First-principles data

Formula, Symmetry, System, measured, Theory, Result
CdRbP, P63/mmc, -, -, PBEsol+D3(BJ), me* 0.05 m_0
zinc-blende InP, F-43m, -0.75% biaxial strain in the (110) plane, "unstrained InP (cubic (-43m), F-43m): band gap = 1.35 eV", LDA (VWN), calculated energy band gap 0.4 eV
Pb2YSbO6, C2/m, -, "Pb2YSbO6 (C2/c): volume = 14.33 Å³/atom (300 K, diffraction)", HSE, atomic volume 14 Å³ per atom
beta-ZrNBr, -, -, -, DD-r²SCANH+SOC, calculated direct band gap 3.527 eV
Cd3SeSTe, C2221, -, -, SevenNet-l3i5+D3(BJ) (machine-learned potential), atomic volume 29 Å³ per atom
AsP, P-3m1, -, -, SCAN+rVV10, atomic volume 24 Å³ per atom
ZrAuPO5, C2/c, -, -, r²SCAN, mean distance d_avg of the 3 nearest atoms from the Au site 2.291 Å
B1 SrO, -, (001)-plane biaxial strain: +1.6%, "unstrained SrO (Fm-3m): electronic permittivity = 3.31 (square of refractive index), refractive index = 1.871 (at 589 nm)", r²SCAN+D3(BJ)-ATM, minimum optical phonon frequency ω_min at the Γ point (imaginary modes negative) 185.0 cm⁻¹; average electronic part of the relative permittivity 3.510; orientationally averaged refractive index in the long-wavelength limit 1.873; birefringence Δn (ne − no) 0.004